When unstrained Pt3Sn (Pm-3m) is measured, the volume is 16.00 Å³/atom (diffraction). GGA-PBEsol gives L12 Pt3Sn (space group Pm-3m) (+2% uniaxial strain along [111]) a volume of 16.2 Å³ per atom.

GGA-PBEsol predicts that orthorhombic RuNiCu5Al (space group Pmm2) (at 2 GPa) has a volume of 11.7 Å³ per atom.

DFT-LDA predicts that monoclinic Ba2PbMoO6 (space group C2/m) (remark: doubtful) has a hole mass (harmonic mean over directions) of 0.376 m_e.

r2SCAN+rVV10 predicts that MnAl6Si2 (space group P-62m) has a volume of 15.0 Å³ per atom.

Experiment gives In2O3 (cubic, Ia-3) a density of 7.18 g/cm³ (298 K). r²SCAN predicts that In2O3 (space group C2/m) has a lattice constant a of 13.70 Å, a lattice constant b of 3.309 Å, a lattice constant c of 8.317 Å, a density of 7.486 g/cm³, a mean distance to the nearest neighbour of 2.139 Å and a β of the conventional cell of 101.5 °.

As measured, unstrained SrTiO3 (cubic perovskite, Pm-3m) has a highest zone-centre phonon of 544 cm⁻¹ (single crystal, 300 K, infrared ellipsometry). r²SCAN gives cubic SrTiO3 (space group Pm-3m) (+2.4% biaxial strain in the (111) plane) (remark: without LO-TO splitting) a highest zone-center phonon of 512 cm⁻¹.

HSE06+D3(BJ) gives trigonal ordered Ti0.25Zr0.75S0.25Se1.75 (space group P3m1) (remark: doubtful: it includes the strain energy of another functional's geometry) a formation energy of -1.49 eV per atom.

MACE-MPA-0 (machine-learned potential) predicts that trigonal CuNi2In2 (space group P-3m1) has a lowest optical phonon at the zone centre (negative if imaginary) of 89.04 cm⁻¹.

GGA-PBEsol predicts that Sn5SiGe6 (space group P3m1) (-3% biaxial strain in the (0001) plane, other dimensions held) has a calculated band gap of 0.00 eV.

vdW-DF predicts that rhombohedral NaLi5O6 (space group R32) has a calculated band gap of 1.88 eV.

HSE12 gives Sc2TeS (space group P4/mmm) a volume of 21.5 Å³ per atom.

WC predicts that trigonal Ti3Ru4Ni2Al3 (space group P-3m1) (P-3m1 order with 33% unlike pairs) (remark: doubtful: it includes the strain energy of another functional's geometry) has an energy relative to the P-3m1 order with 67% unlike pairs of -0.822 meV/atom.

GAM predicts that tetragonal ordered TiTa0.5Nb0.5CuAl5 (space group I4/mmm) has a density of states within about 0.4 eV of the Fermi level of 0.671 states/eV per atom.

HSE predicts that tetragonal CaRuO4 (space group I41/amd) has a lattice constant a of 7.397 Å, a lattice constant c of 6.534 Å, a density of 3.811 g/cm³ and a mean distance to the nearest neighbour of 1.863 Å.

GGA-PBEsol gives tetragonal MoRh8 (space group I4/mmm) (-3% biaxial strain in the (001) plane) a volume of 13.3 Å³ per atom.

MACE-MPA-0 (machine-learned potential) predicts that tetragonal ordered RhPdSb0.5As0.5 (space group P4mm) (+2% uniaxial strain along [110]) has a volume of 17.1 Å³ per atom.